BiCuOTe (P4/nmm)
functional: LAK
remark: doubtful: the gap is so narrow that the bands may be crossed or inverted
computed band gap: 0.14 eV
measured: band gap 0.4 eV (approximate value)

CdHg4S3Te2 (R3m, No. 160)
functional: r2SCAN
computed band gap: 0.00 eV

CsInW2O8 (P-3m1, No. 164)
functional: evGW0@r2SCAN
computed band gap: 7.08 eV

HfTiO4 (C2/m, No. 12)
functional: PBEsol
computed band gap: 2.75 eV
measured: HfTiO4 (orthorhombic, Pbcn): optical gap 3.42 eV (film, as deposited, indirect allowed transition, XPS Hf:Ti 0.48:0.52, optical absorption)

Hf2PtSe3Te3 (Cm, No. 8), -3% strain along [010], no Poisson relaxation
functional: HSE06+D3(BJ)
computed band gap: 0.55 eV

Ag4SrAs2 (R-3m, No. 166)
functional: AM05
computed band gap: 0.00 eV

Cu2HgSnSe3Te (Cm, No. 8), under biaxial strain of -1.5% in the (010) plane, other dimensions fixed
functional: HSE06
remark: doubtful
computed band gap: 0.39 eV

MgCdZnO3 (P3m1, No. 156), at p = 5 GPa
functional: WC
computed band gap: 0.55 eV

Pt2Mo-type VNi2 (Immm, No. 71)
functional: HISS
computed band gap: 0.00 eV

Ba3Sc2Cu2O5S2 (I4/mmm, No. 139), -0.75% uniaxial deformation along [001]
functional: HSE06
computed band gap: 2.98 eV
measured: unstrained Ba3Sc2Cu2O5S2 (I4/mmm): band gap 3.24 eV (powder, diffuse reflectance)

Mg3STe2 (P-3m1, No. 164)
functional: MS-B86bl
computed band gap: 0.80 eV

In2AlAsSb2 (I-4m2, No. 119), biaxial ε_∥ = +4.5%, (001) plane
functional: PBEsol
computed band gap: 0.00 eV

HgZnTe2 (P-4m2, No. 115), biaxial ε_∥ = -3%, (001) plane
functional: HSE06
computed band gap: 0.89 eV

CaVB4 (P6/mmm, No. 191), same cell size and shape as CaNbB4
functional: r2SCAN
computed band gap: 0.00 eV

TiFeCoIn (F-43m, No. 216)
functional: r2SCAN
computed band gap: 0.00 eV

In4GaAs4Sb (R3m, No. 160), same cell size and shape as In4GaP4Sb
functional: r2SCAN+D3(BJ)
computed band gap: 0.00 eV

NbTi3C4 (Cmmm, No. 65)
functional: LDA+SOC
computed band gap: 0.00 eV

SO3 (P21/c, No. 14)
functional: r2SCAN+D3(BJ)
computed band gap: 6.18 eV

Sc2GaN3 (P2/m, No. 10), same cell size and shape as Sc2AlN3
functional: LDA
computed band gap: 0.42 eV

NaMg4PAs2 (P4/mmm, No. 123)
functional: GW (G0W0@HSE06)
computed band gap: 1.63 eV

TiWAl (Fmm2, No. 42)
functional: HISS
computed band gap: 0.00 eV

GaBAs2 (R3m, No. 160)
functional: SOGGA11-X
computed band gap: 2.77 eV

PtNiSi (P3m1)
functional: HSEsol
computed band gap: 0.00 eV
measured: PtNiSi (P-62m): band gap 0 eV (metallic, no gap)

macedonite (PbTiO3), [001]–[100] shear strain: +2.25%
functional: revTPSS
computed band gap: 1.86 eV